Rh5Fe in P4/mmm, at 15 GPa by PBEsol (remark: not the ground state) -> change in volume -4.957 %
CsScSe₂ in C2/c, No. 15 by HSE06 -> theoretical smallest direct gap 3.110 eV, hole mass (harmonic mean over directions) 1.409 m_e
V₂ReS₆ in Cm, No. 8, in the Ta₂ReS₆ lattice by vdW-DF3-opt2 -> density of states within about 0.2 eV of the Fermi level 0.454 states/eV per atom
Hf₂Fe₃Ni₄ in C2/m, No. 12 by r2SCAN (remark: doubtful: it includes the strain energy of another functional's geometry) -> formation energy -0.27 eV per atom
OsRuFe2P4 in Pm by r2SCAN -> volume 12.4 Å³ per atom
Fr2SnH6 in P-3m1 by SCAN -> formation energy -0.06 eV per atom
Hf₃Zr₃PtNi in R3, No. 146 by LDA -> density of states within about 0.2 eV of the Fermi level 1.209 states/eV per atom
Al4P3Sb in P-4m2 by r2SCAN (remark: doubtful) -> hole mass (harmonic mean over directions) 0.363 m_e
AuVO3 in R-3 by HSE06 -> density 7.995 g/cm³, mean distance to the nearest neighbour 1.862 Å, lattice constant a 4.968 Å, lattice constant c 17.25 Å, mean distance from the Au site to its 6 nearest neighbours 2.532 Å
ZrTaAu8 in P4/m by HSE06 -> theoretical band gap 0.00 eV
VRe7 in P4/mmm by HSE06 -> elastic constant C33 537.1 GPa, elastic constant C44 210.4 GPa, Poisson's ratio (Hill average) 0.300, longitudinal speed of sound in a polycrystal 5.617 km/s, transverse speed of sound in a polycrystal 3.004 km/s, elastic Debye temperature 410.3 K
C₂₈H₁₄S₂ in P1̄, No. 2 by rVV10 (remark: doubtful: the cell isn't fully relaxed) -> volume 10.2 Å³ per atom [measured: volume = 10.58 Å³/atom (297 K, diffraction)]
TaRhNi₂ in P4/mmm, No. 123 by r2SCAN+rVV10 -> volume 12.7 Å³ per atom
La₄SbP₂Se in P2/m, No. 10 by WC -> density of states within about 0.2 eV of the Fermi level 0.327 states/eV per atom
Hg₃GeO₄ in P1, No. 1, +0.75% biaxial strain parallel to (100) by r2SCAN+D3(BJ) -> mean electron effective mass 0.59 electron masses
Mg2AgAu3Cu10 in Cm by r2SCAN -> formation energy 0.00 eV per atom
SnHfSe₄ in P4̄2c, No. 112 by vdW-DF2 -> reflectance at 589 nm 27.25 %, refractive index at 589 nm 2.995, extinction coefficient at 589 nm 0.712, refractive index at 193 nm 1.489, extinction coefficient at 193 nm 1.592
Hf3Pt in Pm-3n by PBEsol -> density of states within about 0.2 eV of the Fermi level 1.103 states/eV per atom, shear modulus (Hill average) 41.16 GPa, Young's modulus (Hill average) 113.5 GPa, elastic constant C11 264.5 GPa, elastic constant C12 102.3 GPa, elastic constant C44 25.18 GPa
33R-carborundum, at p = 4 GPa by r2SCAN -> volume 10.1 Å³ per atom [measured: SiC (P3m1) at ambient pressure: volume = 10.33 Å³/atom (diffraction)]
Rb₂NbBr₄I₂ in I4/mmm, No. 139 by PBEsol+DMFT -> largest lasting moment of a d shell in the paramagnet 0.951 μB, largest instantaneous moment of a d shell 1.698 μB
CsScTe₂ in P6₃/mmc, No. 194 by HSE06 -> formation energy -1.44 eV per atom
Zr2CoN2 in I4/mmm by MACE-MPA-0 (machine-learned potential) -> formation energy -1.36 eV per atom
PtSn₃S₆Se₂ in C2, No. 5 by SevenNet-l3i5 (machine-learned potential) -> volume 24.2 Å³ per atom
Ru₂VCr₂N₅ in R3m, No. 160 by PBEsol (remark: doubtful) -> density of states within about 0.2 eV of the Fermi level 0.655 states/eV per atom, spin polarisation near the Fermi level 8.11 %, largest spin moment on one atom 2.331 μB